DFT results

α-cristobalite SiO$_2$ (P4$_1$2$_1$2) was studied in HSE (remark: without LO-TO splitting), where its highest-frequency Γ mode without LO–TO splitting equals 1224 cm-1. Measurements on it find a highest zone-centre phonon of 1196 cm⁻¹ (powder, infrared spectroscopy).

Within r²SCAN, trigonal Al$_2$Bi$_2$Se$_5$ (P$\bar{3}$m1) (on the lattice of In2Bi2Se5) is found to have a density of states within about 0.2 eV of the Fermi energy of 0.258 states/eV per atom.

Within r²SCAN, monoclinic Sr$_3$CaHg$_4$O$_8$ (Pm) is found to have an atomic volume of 15.5 Å³ per atom.

Within r²SCAN, monoclinic Zr$_4$FeNiSb$_2$ (Pm) is found to have a density of states within about 0.2 eV of the Fermi energy of 0.709 states/eV per atom.

orthorhombic GeSn$_2$Se$_2$Te (Fmm2) was studied in r²SCAN (remark: doubtful: it includes the strain energy of another functional's geometry), where its formation enthalpy equals -0.25 eV atom⁻¹.

Within rMS-RPBEl, Ni2AgS4 (P2/m) (-2.4% biaxial strain in the (001) plane) is found to have a density of states within about 0.4 eV of the Fermi energy of 0.343 states/eV per atom.

Within TASK, orthorhombic BeSiN$_2$ (-0.5% biaxial strain in the (010) plane) is found to have a hole effective mass (harmonic mean over directions) of 0.743 m₀.

tetragonal Pd$_5$GaP (P4/mmm) was studied in GGA-PBEsol, where its stiffness matrix element C33 equals 296.3 GPa, its stiffness matrix element C44 equals 72.33 GPa, its Hill-averaged Poisson ratio equals 0.329, its isotropic aggregate V$_P$ equals 5.314 km s⁻¹, its aggregate shear-wave velocity V$_S$ equals 2.682 km s⁻¹ and its Debye temperature from elastic constants equals 367.4 K.

tetragonal Zr$_8$W (I4/mmm) was studied in r²SCAN+SOC, where its computed band gap E$_g$ equals 0.00 eV.

γ-Si$_3$N$_4$ (+1.6% uniaxial strain along [110], other dimensions held) was studied in r²SCAN, where its hole effective mass (harmonic mean over directions) equals 0.737 m₀, its strain energy equals 4.559 meV atom⁻¹ and its uniaxial stress (+ tensile, − compressive) equals 11.34 GPa.

Sr2ZrPbO6 (Pmna) was studied in DFT-LDA (remark: doubtful: it includes the strain energy of another functional's geometry), where its relative energy vs. C2/m ordering equals 4.591 meV atom⁻¹.

rhombohedral Ti$_5$C$_4$O (R$\bar{3}$m) was studied in GGA-PBEsol, where its bulk modulus equals 253 GPa.

In2GaSbN4 (Amm2) was studied in PET-OMat-S (machine-learned potential), where its atomic volume equals 15.2 Å³ per atom.

GeGaBiSe (P3m1) was studied in HSE06+D3(BJ), where its formation enthalpy equals -0.19 eV atom⁻¹.

monoclinic Zn$_2$Hg$_2$Se$_3$S (Pm) was studied in GGA-PBEsol (remark: without LO-TO splitting), where its highest-frequency Γ mode without LO–TO splitting equals 296 cm-1.

monoclinic MgCdSn$_4$O$_6$ (Pm) (-2% biaxial strain in the (001) plane) was studied in r²SCAN+D3(BJ), where its atomic volume equals 17.1 Å³ per atom.

Cu2GeSe3 (Cc) was studied in TASK (remark: doubtful: the gap is so narrow that the bands may be crossed or inverted), where its computed band gap E$_g$ equals 0.14 eV. In the lab, Cu2GeSe3 (Cc) shows a band gap of 0.81 eV (300 K, optical absorption edge).

Within r²SCAN+D3(BJ), orthorhombic Ag$_2$HgSnS$_2$Se$_2$ (Fmm2) (remark: doubtful) is found to have an imaginary refractive index (589 nm) of 0.761.

Within CHGNet 0.3.0+D3(BJ) (machine-learned potential), tetragonal CS$_2$ (P4$_2$/mnm) (remark: doubtful: it relaxed to a cell whose proportions differ from the given one's by over 8%) is found to have an atomic volume of 30.2 Å³ per atom.

Within DFT-LDA, trigonal CuPdAu$_7$ (P$\bar{3}$1c) is found to have a density of states within about 0.4 eV of the Fermi energy of 0.330 states/eV per atom.

monoclinic C$_{10}$H$_6$Tl$_2$F$_4$N$_4$ (C2/m) was studied in rVV10 (remark: without LO-TO splitting), where its highest-frequency Γ mode without LO–TO splitting equals 3237 cm-1.

Within GGA-PBEsol, cubic CoAl$_2$ (Fm$\bar{3}$m) is found to have an atomic volume of 14.6 Å³ per atom.

Within HISS, orthorhombic C$_2$H$_2$N$_2$S$_2$ (Pbca) (at 4.5 GPa) (remark: doubtful: the cells may differ in a second way, such as a distortion that only some of them made, so their differences needn't come from the stated change) is found to have a computed direct band gap of 4.061 eV.

Within r²SCAN, tetragonal CdZnPbSe$_4$ (I$\bar{4}$) is found to have an atomic volume of 28.3 Å³ per atom.